First-principles data

Crystal & Symmetry & System & Theory & Volume [Å³/atom] & experiment \\
\hline
N-Nb₂O₅ & - & (001) biaxial strain, ε = +2% & r²SCAN & 14.6 & unstrained Nb2O5 (C2/c): volume = 11.91 Å³/atom (diffraction) \\
Ag₂GeTe₃ & No. 36 & (100) biaxial strain, ε = -1.5% & HSE06 & 31.0 & - \\
Co₃ZrB₂ & No. 191 & - & SevenNet-l3i5 (machine-learned potential) & 10.4 & volume = 10.39 Å³/atom (diffraction) \\
Al₄Pt₂Ni & No. 12 & - & SevenNet-0 (machine-learned potential) & 15.3 & - \\
AlMg₂SbN₄ & No. 31 & uniaxial strain ε = -1.5% along [001] & HSE06 & 12.4 & - \\
Ni₄Co₃Fe₃ & No. 156 & - & PBEsol & 10.6 & - \\
Mg2Si & Fm-3m & - & HSE06 & 21.1 & volume = 21.22 Å³/atom (diffraction) \\
Ru₄ReV₅ & No. 123 & - & r²SCAN & 13.4 & - \\